MgHgO2 (P3m1)
functional: MACE-MPA-0+D3(BJ) (machine-learned potential)
formation energy: -1.54 eV per atom

rhombohedral GaS (R-3m)
functional: PBE+D3(BJ)
lattice constant a: 3.597 Å
lattice constant c: 23.03 Å
density: 3.930 g/cm³
mean distance to the nearest neighbour: 2.343 Å
mean spacing of the layers: 7.677 Å
expt.: a = 3.605, c = 23.45 Å (3-layer polytype, powder X-ray diffraction); GaS (hexagonal (lamellar), P63/mmc): density = 3.86 g/cm³

rhombohedral Hg6CdSe2Te5 (R3m)
functional: MACE-MPA-0 (machine-learned potential)
elastic constant C44: 11.54 GPa
Poisson's ratio (Hill average): 0.336

PbZn3Si2Cl18, atomically thin sheet
functional: LDA
remark: doubtful: the cell and its end members may not have kept one structure
energy of mixing from ZnPbCl6 and ZnSiCl6 as such sheets: 1.340 meV/atom

orthorhombic AlBN2 (Pmc21)
functional: PBE
calculated band gap: 4.09 eV

chalcopyrite CuBS2, neutral B-on-Cu antisite, 32-atom cell, from the pure elements
functional: SevenNet-0 (machine-learned potential)
formation energy: 1.88 eV

cubic TiSnBa2O6 (Fm-3m), Nb_Ti, substitution level 1/4
functional: PBEsol
remark: doubtful: it includes the strain energy of another functional's geometry
substitution energy: 1.96 eV

rhombohedral ordered LiTa0.5Nb0.5O3 (R3)
functional: GLLB-SC
calculated band gap: 6.05 eV

alpha-cristobalite-like CO2, (001) facet, film thickness 4.2 Å
functional: WC
electron affinity: 3.90 eV

monoclinic ordered MoS0.25Se1.75 (Pm), neutral S_Se (site 4 of 7), 24-atom simulation cell, with respect to the elemental phases
functional: revTPSS
remark: doubtful: it includes the strain energy of another functional's geometry
formation energy: -0.25 eV

monoclinic Al2In4P3Sb3 (Cm)
functional: PBE
shear modulus (Hill average): 24.60 GPa
Young's modulus (Hill average): 63.24 GPa
Poisson's ratio (Hill average): 0.285
Vickers hardness (empirical estimate): 3.715 GPa

Cd3SeTe2 (I-4m2), (100) surface, 9.0 Å film
functional: HSE06@PBE
ionization energy: 5.76 eV

orthorhombic ordered In0.5Ga0.5N (Pmn21), (100) facet, film thickness 10.0 Å
functional: PBEsol
ionization energy: 5.51 eV

LiOH (P4/nmm), sheet, 2 layers
functional: r2SCAN+D3(BJ)
electron affinity: 0.64 eV

monoclinic ordered Ge0.5Si2.5N4 (Pm), neutral V_Si (site 5 of 5), 28-atom host supercell
functional: PBE
calculated widest gap near the Fermi level: 3.178 eV
calculated gap between filled and empty levels: 0.000 eV

monoclinic SnSi2N4 (P21/m)
functional: PBEsol
hole mass (harmonic mean over directions): 1.286 m_e
shear modulus (Hill average): 66.37 GPa
Young's modulus (Hill average): 178.7 GPa
Poisson's ratio (Hill average): 0.347
Vickers hardness (empirical estimate): 10.02 GPa

rhombohedral GeSe
functional: rev-vdW-DF2
lattice constant a: 3.962 Å
lattice constant c: 10.20 Å
density: 5.448 g/cm³
mean distance to the nearest neighbour: 2.676 Å
mean spacing of the layers: 3.399 Å
expt.: c = 10.01 Å (powder XRD); GeSe (Pnma): density = 5.6 g/cm³

trigonal ordered Sn0.5Si0.5C (P3m1), neutral V_C (site 5 of 6), 36-atom simulation cell, with respect to the elemental phases
functional: PBEsol
formation energy: 2.57 eV

trigonal SnSi2Ge3 (P3m1), Bi_Ge (next to 4 Si), substitution level 1/12
functional: r2SCAN+rVV10
density of states within about 0.4 eV of the Fermi level: 0.138 states/eV per atom

tetragonal InLiO2 (I41/amd), (001) facet, film thickness 9.3 Å
functional: SevenNet-l3i5 (machine-learned potential)
surface energy: 0.74 J/m²

tetragonal Sc2MgSe4 (I41/amd), Cl_Se, substitution level 1/16
functional: revPBE
remark: doubtful
net spin moment of the cell: 0.004 μB
largest spin moment on one atom: 0.001 μB

In2AlSb3 (I-4m2)
functional: SevenNet-0 (machine-learned potential)
volume: 34.4 Å³ per atom

Na2TaNbO6 (P4/mmm)
functional: PBEsol
remark: doubtful
electron effective mass: 0.39 electron masses

monoclinic AgCuRu2 (P2/m)
functional: PBEsol
density: 11.29 g/cm³
mean distance to the nearest neighbour: 2.649 Å
mean distance from Cu to its 12 nearest neighbours: 2.688 Å
mean distance from Ag to its 12 nearest neighbours: 2.688 Å

CdCl2-type CoCl2 (R-3m), sheet, 5 layers
functional: rVV10
ionization energy: 6.59 eV

rhombohedral ScCl3 (R-3), neutral V_Sc, 32-atom supercell at +1.5% equibiaxial strain parallel to (0001), Cl-rich growth conditions
functional: MACE-MPA-0+D3(BJ) (machine-learned potential)
formation energy: 0.60 eV

hexagonal SiC (P63/mmc), neutral V_Si, 48-atom host supercell
functional: PBE
remark: doubtful
density of states within about 0.4 eV of the Fermi level: 0.223 states/eV per atom

trigonal ordered Ga0.5Al0.5Bi (P3m1)
functional: PBE
remark: doubtful
density of states within about 0.2 eV of the Fermi level: 0.034 states/eV per atom

NbN (I41md), (110) surface, 6.1 Å film
functional: HSE06
calculated smallest direct gap: 0.690 eV

monoclinic ordered Cd0.5Zn0.5Br2 (C2/m), atomically thin sheet, 1L
functional: PBE+D3
calculated band gap: 3.38 eV

pyrite-type OsS2
functional: HSE06
calculated widest gap near the Fermi level: 0.677 eV
calculated gap between filled and empty levels: 0.677 eV
expt.: optical gap = 2.0 eV (pyrite, polycrystal)

monoclinic NiPd2Pt5Si8 (Pm)
functional: MACE-MPA-0 (machine-learned potential)
formation energy: -0.63 eV per atom